First-principles data

r2SCAN+U run on MnFeF5 in C2/c finished: magnetic moment = 0.00 μB per atom
r2SCAN+rVV10 run on YTiSi in P4/nmm finished: volume = 20.5 Å³ per atom
r2SCAN with spin-orbit coupling run on Ca2FePdH6 in Fm-3m, temperature: 600, doping: 21 finished: conductivity mass with 10²¹ electrons per cm³ at 600 K = 0.99 mₑ, peak power factor with electrons at 600 K for 10 fs = 37.8 μW/(cm K²), peak power factor with electrons at 600 K for 10 fs along the best axis = 37.8 μW/(cm K²), conductivity mass with 10²¹ holes per cm³ at 600 K = 0.77 mₑ, peak power factor with holes at 600 K for 10 fs = 125.4 μW/(cm K²), peak power factor with holes at 600 K for 10 fs along the best axis = 125.4 μW/(cm K²)
r2SCAN+rVV10 run on tetragonal CuMg₂InTe₄ in I-42m finished: formation energy = -0.66 eV per atom
r2SCAN meta-GGA run on orthorhombic CdGaAsS in Pmm2 finished: magnetic moment = 0.00 μB per atom
derived from perturbation theory for the dielectric response (r2SCAN) run on CaSnTe2 in P4/mmm finished: largest principal refractive index = 4.85, mean Born charge of Sn = 6.99 e
HSE06 hybrid DFT run on PbBiO2I in Cmcm finished: calculated band gap = 2.89 eV; vs lab value: PbBiO2I (alloy, I4/mmm): band gap = 2.34 eV (optical absorption)
r2SCAN+rVV10 run on Tl2MgS4 in Fd-3m finished: calculated band gap = 0.97 eV
strained cells' levels (r2SCAN, without spin-orbit coupling) run on InSbSi2Te6 in R3, temperature: 600, bands: hse06, carriers: holes, doping: 19 finished: holes' deformation potential = 1.6 eV
r2SCAN with spin-orbit coupling, by independent particles and with the shift to HSE06's gap, at 589 nm run on LaBiTc2O10 in P1, gap: HSE06, wavelength: 589, thickness: 500 finished: refractive index at 589 nm, if that lies below the direct gap with spin-orbit coupling = 2.32, birefringence at 589 nm, if that lies below the direct gap with spin-orbit coupling = 0.055
r2SCAN meta-GGA run on tetragonal IrZnGa₂ in P4₂nm finished: formation energy = -0.41 eV per atom
r2SCAN+rVV10 run on rhombohedral K₂AuGa in R3m finished: volume = 38.5 Å³ per atom
HSE06 hybrid DFT run on rhombohedral SmOF (remark: 4f levels left out) finished: calculated least direct gap = 6.24 eV
r2SCAN+rVV10 run on tetragonal LaZnSbO in P4/nmm finished: calculated band gap = 0.18 eV
Boltzmann equation in r2SCAN run on orthorhombic Bi₂Ti₂O₇ in Ima2 finished: mean width of the phonons, as a share of their frequency, in r2SCAN at 300 K = 8.5 %
r2SCAN+D4 run on stibioclaudetite (SbAsO₃), (0 1 0) surface plane finished: ionization energy = 6.08 eV
r2SCAN meta-GGA run on tetragonal BaGeSi in I4₁md finished: density = 4.88 g/cm³, energy above competing phases = 70 meV/atom, cohesive energy = 4.00 eV/atom, states at Fermi level = 0.33 per eV per atom
r2SCAN+rVV10 run on tetragonal ZnBe₂Se₃ in I-4m2 finished: density = 4.72 g/cm³, energy above competing phases = 23 meV/atom, cohesive energy = 3.81 eV/atom
r2SCAN meta-GGA run on CdZn2Sb3 in Pbca finished: magnetic moment = 0.00 μB per atom
r2SCAN+U run on trigonal W₃Si₂O₁₃ in P31m finished: shear modulus = 61 GPa, Young's modulus = 144 GPa
r2SCAN meta-GGA run on (1 -1 0)-oriented triclinic Sr₄Ag₂HgCd₃V₆O₂₄ surface in P1 (remark: perhaps lowered by a distortion) finished: surface energy = 0.56 J/m²
r2SCAN meta-GGA run on PtInGa in F-43m, (211) surface finished: surface energy = 1.10 J/m²
DD-r2SCANH with spin-orbit coupling run on La2TaVO8 in Cm finished: excess of the least direct gap over the band gap by DD-r2SCANH = 0.42 eV
r2SCAN+U run on orthorhombic BiNiO₃ in P2₁2₁2₁ finished: largest atomic moment = 1.69 μB, magnetisation = 0.00 T, lead of parallel spins over the best other order = -14 meV per magnetic atom; vs lab value: BiNiO3 (P-1): ordered moment = 1.76 μB (for Ni, 5 K, neutron powder diffraction)